DFT results

compound, space group, case, observed, method, remark, result
Ga2InN3, #36, -, -, HSE06@PBE, -, computed largest gap near EF 1.995 eV; computed energy of the lowest unoccupied state relative to the highest occupied state 1.995 eV
Al2GaInN4, #111, -, -, DFT-PBE, -, computed largest gap near EF 1.936 eV; computed energy of the lowest unoccupied state relative to the highest occupied state 1.936 eV
Si2CO6, C2, "neutral Si-on-C antisite, 36-atom cell", -, PBE0@PBE, -, computed largest gap near EF 9.188 eV; computed energy of the lowest unoccupied state relative to the highest occupied state 9.188 eV
GaAlPSb, Pmm2, "neutral Ga-on-Al antisite, 32-atom cell", -, PBE0@PBE, -, computed largest gap near EF 1.433 eV; computed energy of the lowest unoccupied state relative to the highest occupied state 1.433 eV
Ba2OTe, #12, "neutral oxygen-site vacancy, 36-atom supercell, +0.75% in-plane biaxial strain, (11-20)-oriented in the ordered crystal's frame", "Ba2OTe (P4/nmm): optical gap 2.93 eV (for light polarised perpendicular to c, at an unstated temperature, by optical absorption, on a thin flake of a single crystal)", hybrid DFT (HSE06), -, computed largest gap near EF 1.142 eV; computed energy of the lowest unoccupied state relative to the highest occupied state 0.079 eV; total spin moment per cell 0.000 μB; highest spin moment of any atom 0.000 μB
NbLiF6, #148, "neutral lithium-site vacancy, supercell size: 32 atoms", -, DFT-PBE, -, computed largest gap near EF 5.313 eV; computed energy of the lowest unoccupied state relative to the highest occupied state 0.000 eV
MoWO6, #4, -, -, DFT-PBE, -, computed largest gap near EF 1.230 eV; computed energy of the lowest unoccupied state relative to the highest occupied state 1.230 eV
Sn2Si3Ge5, #5, "antimony dopant on a silicon site (site 1 of 2), site fraction 1/9", -, DFT (LDA), -, computed largest gap near EF 0.282 eV; computed energy of the lowest unoccupied state relative to the highest occupied state 0.000 eV
SiO2, P6322, "S substituting for O (site 2 of 2), 1 in 24", "undoped SiO2 (amorphous, fused silica): band gap 9.0 eV (298 K)", HSE03, -, computed largest gap near EF 5.364 eV; computed energy of the lowest unoccupied state relative to the highest occupied state 5.364 eV
SnSi5C6, #156, "neutral silicon-site vacancy (site 5 of 5), supercell size: 36 atoms", -, rSCAN, "doubtful: the moment doesn't fit the electron count, so bands are partly filled on this k-mesh", computed largest gap near EF 0.427 eV; computed energy of the lowest unoccupied state relative to the highest occupied state 0.000 eV
zinc-blende SiGe, F-43m, -, "Si0.5Ge0.5 (alloy, amorphous): optical gap 1.45 eV (film, hydrogenated a-Si,Ge:H, about 50 at.% Ge, glow discharge, Tauc plot)", hybrid DFT (HSE06), -, computed largest gap near EF 1.268 eV; computed energy of the lowest unoccupied state relative to the highest occupied state 1.268 eV
Mg2SiO4, Fd-3m, -, "Mg2SiO4 (forsterite, Pnma): band gap 8.7 eV (300 K, normal-incidence specular reflectance)", r2SCAN+D3(BJ), -, computed largest gap near EF 6.076 eV; computed energy of the lowest unoccupied state relative to the highest occupied state 6.076 eV